Fe7Co (space group Im-3m)
functional: DFT (PBE)
unit cell dimension a: 5.700 Å
density ρ: 8.067 g/cm³
mean nearest-neighbour distance: 2.468 Å

SrNi2Cr2O8 (space group P1)
functional: PBE+U
unit cell dimension a: 5.035 Å
b-axis lattice constant: 5.040 Å
cell length c: 7.798 Å

Er3Ni20C6 (space group Fm-3m)
functional: DFT (PBE)
unit cell dimension a: 10.66 Å

CdZnS2 (space group P3m1)
functional: DFT (PBEsol)
unit cell dimension a: 3.938 Å
cell length c: 6.531 Å
density ρ: 4.580 g/cm³
mean nearest-neighbour distance: 2.373 Å
shortest Cd–X distance (X in the first shell): 2.485 Å
longest Cd–X distance (X = first-shell neighbor): 2.513 Å

bismuth tribromide (space group P6322), -4.5% biaxial strain parallel to (0001)
functional: r2SCAN+D3(BJ)
unit cell dimension a: 6.617 Å
cell length c: 6.794 Å
density ρ: 5.783 g/cm³
mean nearest-neighbour distance: 2.849 Å
shortest Bi–X distance (X in the first shell): 2.849 Å
longest Bi–X distance (X = first-shell neighbor): 2.849 Å
observed: unstrained BiBr3 (P21/c): density 5.6 g/cm³

IrPt3Si4 (space group Pm), +1.2% biaxial strain in the (010) plane
functional: r2SCAN meta-GGA
unit cell dimension a: 5.578 Å
b-axis lattice constant: 3.549 Å
cell length c: 6.061 Å
density ρ: 12.32 g/cm³
mean nearest-neighbour distance: 2.416 Å
shortest Ir–X distance (X in the first shell): 2.404 Å

YLuO3 (space group P-3m1), +1% biaxial strain parallel to (0001)
functional: DFT (PBEsol)
unit cell dimension a: 3.620 Å
cell length c: 11.29 Å
density ρ: 8.085 g/cm³
mean nearest-neighbour distance: 2.239 Å
shortest Lu–X distance (X in the first shell): 2.160 Å
longest Lu–X distance (X = first-shell neighbor): 2.498 Å

Pb2GaSbO6 (space group P4/mmm), [110] axis strained uniaxially by +2.25%
functional: DFT (PBEsol)
unit cell dimension a: 3.991 Å
cell length c: 7.954 Å
density ρ: 9.205 g/cm³
mean nearest-neighbour distance: 2.116 Å
shortest Ga–X distance (X in the first shell): 1.995 Å
longest Ga–X distance (X = first-shell neighbor): 2.016 Å

NbWS3Se (space group P3m1), +2% biaxial strain in the (0001) plane
functional: PBE+D3(BJ)
unit cell dimension a: 3.315 Å
cell length c: 12.12 Å
density ρ: 6.505 g/cm³
mean nearest-neighbour distance: 2.470 Å
shortest S–X distance (X in the first shell): 2.444 Å
longest S–X distance (X = first-shell neighbor): 2.450 Å

CsCuO2 (space group Cmcm)
functional: DFT (PBEsol)
unit cell dimension a: 5.260 Å
b-axis lattice constant: 11.99 Å
cell length c: 5.451 Å
density ρ: 4.415 g/cm³
mean nearest-neighbour distance: 2.097 Å
observed: a = 5.22, b = 12.19, c = 5.43 Å (diffraction, on the paper's own axes)

PdNiAs (space group P-62m), [11-20] axis strained uniaxially by +1.2%
functional: DFT (PBE)
unit cell dimension a: 6.238 Å
cell length c: 3.764 Å
density ρ: 9.351 g/cm³
mean nearest-neighbour distance: 2.446 Å
shortest Pd–X distance (X in the first shell): 2.548 Å
longest Pd–X distance (X = first-shell neighbor): 3.309 Å
observed: unstrained PdNiAs (majakite): density 10.5 g/cm³ (calculated from cell, X-ray)

MoVS4 (space group P-6m2), [1-100] axis strained uniaxially by +1%
functional: PBE+D3(BJ)
unit cell dimension a: 3.165 Å
cell length c: 11.80 Å
density ρ: 4.491 g/cm³
mean nearest-neighbour distance: 2.369 Å
shortest V–X distance (X in the first shell): 2.342 Å
longest V–X distance (X = first-shell neighbor): 2.350 Å

Tm2Hf2Mn4Si7 (space group I4/mmm)
functional: DFT (PBE)
unit cell dimension a: 13.26 Å
cell length c: 5.175 Å

InGaSe3 (space group Cm)
functional: DFT-LDA
unit cell dimension a: 16.27 Å
b-axis lattice constant: 3.904 Å
cell length c: 7.606 Å
density ρ: 5.931 g/cm³
mean nearest-neighbour distance: 2.515 Å
conventional unit-cell parameter β: 102.3 °

RbK2Fe3F9 (space group P63/mmc)
functional: PBE+U
unit cell dimension a: 6.086 Å
cell length c: 14.43 Å

51R-silicon carbide (space group R3m), +1.5% biaxial strain parallel to (0001)
functional: DFT (PBE)
unit cell dimension a: 3.141 Å
cell length c: 128.7 Å
density ρ: 3.087 g/cm³
mean nearest-neighbour distance: 1.903 Å
shortest Si–X distance (X in the first shell): 1.900 Å
longest Si–X distance (X = first-shell neighbor): 1.918 Å
observed: unstrained SiC (51R(1), R3m): a = 3.073 Å; unstrained SiC (51R, R3m): density 3.218 g/cm³ (300 K)

NiAs-type platinum monobismuthide, pressure: 1.5 GPa
functional: DFT (PBEsol)
unit cell dimension a: 4.346 Å
cell length c: 5.470 Å
density ρ: 15.00 g/cm³
mean nearest-neighbour distance: 2.796 Å
shortest Bi–X distance (X in the first shell): 2.857 Å
longest Bi–X distance (X = first-shell neighbor): 2.857 Å
observed: PtBi (NiAs type, P63/mmc) at ambient pressure: a = 4.31, c = 5.49 Å

ordered In0.5Ga0.5Te (space group I222), pressure: 4 GPa
functional: r2SCAN meta-GGA
unit cell dimension a: 6.817 Å
b-axis lattice constant: 7.990 Å
cell length c: 8.042 Å
density ρ: 6.668 g/cm³
mean nearest-neighbour distance: 2.830 Å
shortest Ga–X distance (X in the first shell): 2.639 Å

GeSi2O6 (space group C222), +1% biaxial strain parallel to (100)
functional: DFT (PBEsol)
unit cell dimension a: 5.121 Å
b-axis lattice constant: 9.175 Å
cell length c: 5.752 Å
density ρ: 2.763 g/cm³
mean nearest-neighbour distance: 1.643 Å
strain perpendicular to the (100) plane: -0.993 %

Ca2Pd3Ge (space group R-3m)
functional: DFT (PBE)
unit cell dimension a: 5.667 Å
cell length c: 12.41 Å
density ρ: 6.812 g/cm³
mean nearest-neighbour distance: 2.767 Å
observed: a = 5.619, c = 12.167 Å (single crystal, single-crystal X-ray diffraction)

AuCu3Ge4 (space group P2/m)
functional: DFT (PBEsol)
unit cell dimension a: 5.037 Å
b-axis lattice constant: 3.900 Å
cell length c: 6.572 Å
density ρ: 8.723 g/cm³
mean nearest-neighbour distance: 2.487 Å
conventional unit-cell parameter β: 90.51 °

tantalum(V) oxide (space group Cmmm), -1% biaxial strain parallel to (100)
functional: DFT (PBEsol)
unit cell dimension a: 3.872 Å
b-axis lattice constant: 12.89 Å
cell length c: 3.827 Å
density ρ: 7.684 g/cm³
mean nearest-neighbour distance: 1.929 Å
shortest Ta–X distance (X in the first shell): 1.897 Å
observed: unstrained Ta2O5 (phase not stated): density 8.2 g/cm³ (printed as specific gravity)

LaYAl2O6 (space group R32), +1.2% biaxial strain parallel to (0001)
functional: DFT (PBEsol)
unit cell dimension a: 5.373 Å
cell length c: 12.78 Å
density ρ: 5.891 g/cm³
mean nearest-neighbour distance: 1.997 Å
shortest La–X distance (X in the first shell): 2.403 Å
longest La–X distance (X = first-shell neighbor): 2.403 Å

molybdenum diselenide, sheet
functional: DFT (PBE)
unit cell dimension a: 3.321 Å
mean nearest-neighbour distance: 2.543 Å
distance between the outermost atomic planes: 3.341 Å